Calculated properties

We ran evGW0 from r2SCAN on Na2CdSiO4 (Pc) and found that its minimum direct band gap (evGW0) is 5.82 eV. We ran RPBE on the (110) facet of Heusler Co2FeSn (remark: on (110), next to Co and Fe) and found that its RPBE energy of H2 fragments coadsorbed on neighboring sites is -0.51 eV. We ran r²SCAN on C3TiV2 (C2/m) and found that its magnetic moment is 0.00 μB per atom. When Co2GaY6 (Immm) is calculated with r²SCAN (remark: the magnetic order is undecided), the site magnetic moment (max.) is 1.16 Bohr magnetons, the net magnetization is 0.00 T, the absolute value of the spin polarization at EF is 0.00 % and the ferromagnetic stabilization energy relative to the lowest competing magnetic order is -2 meV per magnetic atom. We ran learned potential, on a structure that it relaxed and DFT didn't on the (0001) facet of C2GaSnV4 (P-6m2) (slab: large) and found that its oxygen adsorption energy predicted by a machine-learning interatomic potential on a structure optimised by the potential rather than by DFT is -0.816 eV. We ran RPBE on the (0001) facet of Te2TlZr (P-3m1) and found that its RPBE adsorption energy of H is 0.61 eV, its RPBE adsorption energy of OH is -0.04 eV and its DFT-RPBE adsorption energy of atomic hydrogen minus that of OH is 0.64 eV. When Sr2MgTeO6 (C2/m) is calculated with r²SCAN, the ε∞ (r2SCAN) is 3.46. When the (001) facet of Al4Co (Cmmm) (nonmagnetic calculation) is calculated with r²SCAN, the surface formation energy is 1.44 J m⁻². When As27Ga26W (F-43m) is calculated with r²SCAN, the bulk modulus B0 is 72 GPa. We ran r2SCAN+rVV10 on the (100) facet of MnO4Pr (I41/amd) (remark: 4f levels left out) and found that its electron affinity (semilocal DFT) is 4.65 eV and its semilocal IP is 6.23 eV. We ran r²SCAN on a He interstitial defect (He_i) in Hf12N7Zr (R-3) and found that its He binding energy (one added atom) is -2.87 eV, its lattice volume expansion due to a single helium interstitial is 4.9 Å^3 and its change in total magnetic moment of the cell on adding one He atom is 0.00 Bohr magnetons. When ZrCd8Sn3Ge4P16 (I-4) is calculated with r2SCANh, the ΔEf is -0.22 eV atom⁻¹. We ran r²SCAN on Ni5Ta (Cmmm) and found that its rigidity modulus is 98 GPa and its Young's modulus is 258 GPa. When CdSe4Zn3 (alloy, F-43m) is measured, the band gap is 2.46 eV (film, 15 K, photoluminescence). When CdSe4Zn3 (I-42m) is calculated with HSE06, the computed direct band gap is 2.16 eV. We ran r²SCAN on the (11-20) surface of Fe3CoAl (R-3m) and found that its work function Φ is 4.70 eV. When a neutral Sr-site vacancy (VSr) in PSr (P-62m) is calculated with r²SCAN, the total magnetic moment difference (cell with one vacancy minus perfect cell) is 0.81 Bohr magnetons. We ran an optimally tuned hybrid (PBE-based) on Ag3CuCl4 (Pmn21) and found that its tuned fraction of short-range exact exchange is 32.0 % and its spread of the Wannier function used for tuning is 3.05 Å². When HfO7P2 (P21/c) is calculated with r²SCAN, the ΔEf is -2.89 eV atom⁻¹. When Ba4Ge2Te5Se3 (P1) is calculated with r2SCAN+rVV10, the computed direct band gap is 1.01 eV. When the (111) facet of NSc3Zn3 (Fd-3m) is calculated with r²SCAN, the surface formation energy is 1.52 J m⁻². We ran r²SCAN on a dilute Ta solute in CoNiSi4 (P4/mmm) and found that its enthalpy of solution of Ta is 0.57 eV, its solution enthalpy ΔH_sol of Ta at the solid solubility limit is 1.74 eV and its relaxation volume of the Ta solute is 9.4 Å^3. When Ba2Fe4Nd2O11 (Pmna) is measured, the volume is 12.74 Å³/atom (diffraction). We ran HSE06 on Ba2Fe4Nd2O11 (Cmmm) and found that its average volume per atom is 12.7 Å³/atom. When ScZr4Se8 (R-3m) is calculated with r²SCAN, the magnetic moment is 0.00 μB per atom. We ran r²SCAN on O48Si23V (P1) and found that its mass density is 1.43 g/cm3, its signed distance to the hull of all other phases (positive above) is 38 meV atom⁻¹ and its atomization energy per atom is 6.42 eV atom⁻¹.